Calculated properties

SevenNet-0 (machine-learned potential) gives SrLaCu10 (space group P6/mmm) a K0 of 91 GPa. PBE+D3(BJ) predicts that ordered Rb0.6Na0.4Br (space group #139) (2 GPa) (remark: doubtful: the cell isn't fully relaxed) has a computed Eg of 4.07 eV. r2SCAN predicts that Ba2H3NO6 (space group P-62m) (+2% uniaxial strain along [0001]) has a conduction-band effective mass of 3.86 m_0. PBEsol gives Al3InN4 (space group I4/mmm) (+2.4% uniaxial strain along [001], other dimensions held) (remark: doubtful) a hole effective mass (harmonic mean over directions) of 0.450 m_0. SevenNet-l3i5 (machine-learned potential) predicts that SrCdHf2O6 (space group #225) has a K0 of 166 GPa. HSEsol predicts that In3GaTe2Se2 (space group #22) has a computed Eg of 0.40 eV. MACE-MPA-0 (machine-learned potential) predicts that Ge5Si9 (space group #160) ((10-10) plane strained biaxially by +3%) has a ΔE vs. the undeformed cell of 18.58 meV per atom and an average in-plane normal stress (+ tensile, − compressive) of 4.469 GPa. EAM (force field) predicts that Mg2Pd (space group #180) (remark: doubtful: it relaxed to a cell whose proportions differ from the given one's by over 8%) has a volume of 20.5 Å3/atom. PET-OMat-S (machine-learned potential) gives TaCo2Ni (space group Pmm2) a K0 of 188 GPa. rev-vdW-DF2 gives WO3 (space group P4/nmm) a K0 of 174 GPa. In experiments on WO3 (P21/c), the bulk modulus is 27 GPa. PET-OMAD-S (machine-learned potential) predicts that Pb2SSe (space group P4/mmm) has a volume of 27.1 Å3/atom. r2SCAN gives Ti2VWSi8 (space group C222) (-1% biaxial strain in the (001) plane) a volume of 13.2 Å3/atom. LDA predicts that rhombohedral perovskite lanthanum aluminate (+0.8% [1-100] uniaxial strain) has an a of 5.335 Å, a unit-cell edge length c of 12.95 Å, a density ρ of 6.718 g/cm3, a mean nearest-neighbour distance of 2.003 Å, a shortest bond length from La to its first coordination sphere of 2.481 Å and a longest La–neighbour distance in the first coordination sphere of 2.857 Å. In experiments on unstrained LaAlO3 (pseudocubic, R-3c), a = 3.792 Å (298 K, pseudocubic cell). In experiments on unstrained LaAlO3 (rhombohedral perovskite, R-3c), the density is 6.51 g/cm³. HSE06@PBE gives Cd4SbB3O10 (space group #8) ((010) plane strained biaxially by -3%) a computed Eg of 2.84 eV. PBEsol predicts that TiMoN2 (space group #9) has a density of states within about 0.4 eV of the Fermi energy of 0.393 states/eV per atom. PET-OMAD-S (machine-learned potential) gives SiC (space group P-6m2) an energy relative to the P63mc (form 1) phase of 1298 meV per atom. LDA+SOC gives ordered W0.5Mo0.5Te2 (space group #187) ((0001) plane strained biaxially by +1%) a hole effective mass (harmonic mean over directions) of 0.376 m_0. optB88-vdW predicts that ThCo3 (space group #166) ((0001) plane strained biaxially by +1%) has a density of states within about 0.4 eV of the Fermi energy of 1.487 states/eV per atom, a spin polarization near EF of -9.81 % and a largest atomic spin magnetic moment of 0.373 μ_B. PBE gives Mg3ZnSe4 (space group Cm) (remark: without LO-TO splitting) a highest Γ-point phonon frequency of 310 cm^-1. SevenNet-0 (machine-learned potential) gives ZrNiCu (space group #189) (remark: doubtful: it relaxed to a cell whose proportions differ from the given one's by over 8%) a wavenumber of the lowest-lying optical phonon at the Brillouin zone centre (negative if imaginary) of 84.91 cm^-1. LDA predicts that zinc-blende GaAs (space group F-43m) has a Hill-averaged shear modulus GH of 45.92 GPa, an isotropic Young's modulus in the Voigt–Reuss–Hill (VRH) scheme of 114.0 GPa, a C11 of 116.2 GPa, a C12 of 52.03 GPa and a C44 of 58.37 GPa. Measurements on it find a shear modulus of 46.6 GPa, a Young's modulus of 117 GPa, a C11 of 119 GPa (300 K), a C12 of 53.2 GPa (zincblende, single crystal, pure) and a C44 of 59.44 GPa (single crystal, 300 K). PBEsol+D3(BJ) gives ordered KCl0.5Br0.5 (space group #166) a computed smallest direct gap of 4.352 eV. r2SCAN+rVV10 gives ordered Si0.25Ge0.75 (space group #115) a ΘD (elastic) of 420.0 K. PBEsol gives Ba2FeTaO6 (space group P4/mmm) (remark: not the ground state) a density of states within about 0.2 eV of the Fermi energy of 0.246 states/eV per atom, a spin polarization near EF of -51.35 % and a largest atomic spin magnetic moment of 3.354 μ_B.